Calculations on Rh2NiAgAl12 [I4/mmm] (at 2 GPa) with LDA yield a calculated E_gap of 0.00 eV.
Calculations on Cu2AsBr [P3m1, no. 156] (uniaxially strained by +3% along [11-20], zero transverse strain) with r2SCAN yield a calculated E_gap of 0.00 eV.
Calculations on 3R-MoSSe [R3m] (at 4 GPa) with PBE0 yield a calculated E_gap of 1.57 eV. When MoSSe (P3m1) is measured, the optical gap is 1.78 eV (film, 1 layer, 0 K, photoluminescence of the neutral exciton).
With PBE, we obtain for AgCo2 [P-3m1, no. 164] (constrained to the RhCo2 lattice) a calculated E_gap of 0.00 eV.
Calculations on Al4NPSb2 [R3m, no. 160] (at a pressure of 1 GPa) with r²SCAN+SOC yield a calculated E_gap of 0.00 eV.
With PBEsol, we obtain for ordered Si0.5Ge0.25Sn0.25 [P3m1, no. 156] (+3% (0001) biaxial strain) a calculated E_gap of 0.00 eV.
Calculations on SrPbLa4O8 [Amm2, no. 38] with HSE06 yield a calculated E_gap of 4.18 eV.
With PBE+D4, we obtain for wurtzite CdSe [P6_3mc, no. 186] a calculated E_gap of 0.59 eV. As measured, it has a band gap of 1.7 eV (bulk).
With PBEsol, we obtain for K5CuSe3 [P-62m, no. 189] (constrained to the K5NaSe3 lattice) a calculated E_gap of 0.59 eV.
With PBEsol+SOC, we obtain for LiGa [Fd-3m, no. 227] (constrained to the LiAl lattice) a calculated E_gap of 0.00 eV.
Calculations on NiGe [F-43m, no. 216] with WC yield a calculated E_gap of 0.00 eV.
Calculations on LiPt [P-6m2, no. 187] with PBE yield a calculated E_gap of 0.00 eV.
Calculations on clinoenstatite (MgSiO3) [P2_1/c, no. 14] with HSEsol yield a calculated E_gap of 6.61 eV. Measurements on MgSiO3 (enstatite, Pbca) find a band gap of 8.8 eV (300 K, normal-incidence specular reflectance).
With PBEsol+U, we obtain for ZnLa4HgSe8 [I-4, no. 82] (+2% (001) biaxial strain) a calculated E_gap of 1.45 eV.
With PBE0@PBE, we obtain for CsNaO8I2 [R-3m] a calculated E_gap of 5.25 eV.
Calculations on Cs2GeI6 [Fm-3m] with PW91 yield a calculated E_gap of 0.00 eV.
With HSE03, we obtain for SrTiO3 [R3m] a calculated E_gap of 3.07 eV. Experimentally, SrTiO3 (Pm-3m) has a band gap of 3.2 eV (bulk).
Calculations on SiC [Cm, no. 8] (+1.6% strain applied along the [010] axis) with GFN1-xTB (tight binding) yield a calculated E_gap of 0.00 eV. Experiment gives unstrained SiC (6H) a band gap of 3.0 eV (approximate value).
With PBEsol, we obtain for CdCoF4 [Cmmm, no. 65] (+1.5% shear, axes [001] and [100]) a calculated E_gap of 0.24 eV.
With LDA, we obtain for Cd2VAsO7 [C2/m, no. 12] (remark: doubtful: the k-points may have missed a band edge, or a crossing of bands) a calculated E_gap of 2.65 eV.
Calculations on InGa2P3 [Imm2] (-2% biaxial strain in the (001) plane) with HSE06@PBE yield a calculated E_gap of 2.01 eV.
Calculations on GaB3N2As2 [Pmm2] (at 2 GPa) with LDA yield a calculated E_gap of 0.24 eV.
Calculations on Al2NP [R3m] (on the lattice of Ga2NP) with LAK yield a calculated E_gap of 0.24 eV.
Calculations on ZnPbPAs [P3m1, no. 156] (constrained to the ZnSnPAs lattice) with HSE06 yield a calculated E_gap of 0.00 eV.
Calculations on B1 ScN with GW (G0W0 from PBE) yield a calculated E_gap of 0.73 eV. In experiments on it, the band gap is 1.2 eV (rock salt, ARPES).
Calculations on WTa5 [P2/m, no. 10] with PBEsol yield a calculated E_gap of 0.00 eV.
With revPBE, we obtain for Au2Ni3Sn2 [C2/m, no. 12] (+1.5% strain applied along the [001] axis) a calculated E_gap of 0.00 eV.
With B3LYP, we obtain for marcasite-type RuSb2 [Pnnm, no. 58] (-1% (001) biaxial strain) a calculated E_gap of 1.03 eV. Measurements on unstrained RuSb2 (Pnnm) find a band gap of 0.3 eV (powder, 300 K, thermal activation of conductivity).
Calculations on PtMoSe4 [P-3m1] with PBE yield a calculated E_gap of 0.00 eV.
With PBEsol, we obtain for TaVO5 [Pm, no. 6] (constrained to the TaNbO5 lattice) a calculated E_gap of 0.52 eV.
With GW (G0W0 from PBE), we obtain for MgZnSn2O6 [R3] a calculated E_gap of 3.88 eV.
Calculations on Ga2AlP3 [I-4m2] (-1.6% biaxial strain in the (001) plane) with PBE yield a calculated E_gap of 1.52 eV.